Simulation summary

Compound & Symmetry & System & Functional & Atomic volume [Å³ per atom] & expt. \\
\hline
ordered Zr1.5Ti0.5PTe2 & Pm & - & vdW-DF2 & 27.4 & - \\
Fe2AlSi & P4/mmm & -3.6% isotropic strain within the (100) plane & DFT-LDA & 10.1 & - \\
LiIO3 & Pmn21 & - & GGA-PBEsol & 14.6 & LiIO3 (P42/n): volume = 14.58 Å³/atom (diffraction) \\
Li7P & Fm-3m & - & PET-MAD-S 1.6 (machine-learned potential) & 16.9 & - \\
K2PbSnP2 & P3m1 & - & r²SCAN & 30.5 & - \\
2H-TaS2 & P63/mmc & +1.5% uniaxial strain along [11-20] & DFT-LDA & 18.0 & unstrained TaS2 (P63/mmc): volume = 19.18 Å³/atom (diffraction) \\
α-GeTe & R3m & -0.8% biaxial strain in the (10-10) plane & DFT-LDA & 25.1 & unstrained GeTe (Fm-3m): volume = 27.16 Å³/atom (diffraction) \\
InAl2P2As & I-4m2 & -3% isotropic strain within the (110) plane & SG4 & 22.0 & - \\